Compound; Space group; Case; Theory; Remark; Result; observed
rutile VO2(100); P42/mnm, no. 136; d_slab = 6.9 Å; LDA; doubtful; theoretical E_gap 0.00 eV; bulk VO2 (monoclinic, P21/c): optical gap 0.62 eV (semiconducting phase, just below the 340 K transition, optical measurements)
tetragonal ordered In0.2Ga0.8As; I-4, no. 82; -; GFN1-xTB (tight binding); -; bulk modulus B 60 GPa; -
Mg5Cd2O7; C2/m; neutral O vacancy (site 4 of 4), 42-atom cell; PBEsol; -; "average outward displacement of the defect's nearest neighbors -0.078 Å; largest displacement of a host atom 0.731 Å"; -
tetragonal ScYN2; P4/nmm, no. 129; -; r2SCAN; -; average volume per atom 13.2 Å³ per atom; -
monoclinic ReMoS4; C2/m, no. 12; atomically thin sheet, 3 layers thick; r²SCAN+D3(BJ)-ATM; -; density of states N(E) averaged over approximately E_F ± 0.2 eV 0.437 states/eV per atom; -
ferroelectric NbLiO3; R3c, no. 161; -; PBEsol; -; average volume per atom 10.5 Å³ per atom; volume 10.55 Å³/atom (diffraction)
trigonal ordered Ga0.5Al0.5As; P3m1, no. 156; Ga-site Hg (site 3 of 3), sublattice concentration 1/9; PBEsol; doubtful; theoretical widest DOS gap near the Fermi level E_F 0.607 eV; -
rock-salt YP; Fm-3m; Ba substituting for Y, 1 in 16; r2SCAN; -; density of states N(E) averaged over approximately E_F ± 0.4 eV 0.139 states/eV per atom; -
rhombohedral Mo2TaN3; R32, no. 155; -; PBE; -; average volume per atom 10.5 Å³ per atom; -
monoclinic ordered SnS0.75Se1.25; Pm, no. 6; S-site As (site 1 of 3), sublattice concentration 1/6; LDA; doubtful: it includes the strain energy of another functional's geometry; substitution energy 1.42 eV; -
Ba2OS; R-3m; (11-20) surface, 4.1 Å film; HSEsol; -; E_vac − E_VBM 4.48 eV; -
monoclinic NaOH; P21/m; (010) surface, 10.1 Å film; PBEsol; -; conduction band minimum below the vacuum level 1.42 eV; -
hexagonal IrMn3(0001); P63/mmc, no. 194; d_slab = 6.0 Å; PBE; doubtful: it includes the strain energy of another functional's geometry; surface energy per unit area 2.89 J/m²; -
rhombohedral ordered Ga0.5Al1.5O3; R3, no. 146; neutral Al-site vacancy (site 2 of 3), 40-atom supercell, elemental reference states; MACE-MPA-0 (machine-learned potential); -; defect formation enthalpy ΔH_f 11.81 eV; -
rhombohedral ZnGeN2(11-20); R3m, no. 160; d_slab = 9.7 Å; PBE; -; surface energy per unit area 1.09 J/m²; -
Sr2TiSnO6; I4/m; -; revPBE; -; average volume per atom 13.4 Å³ per atom; -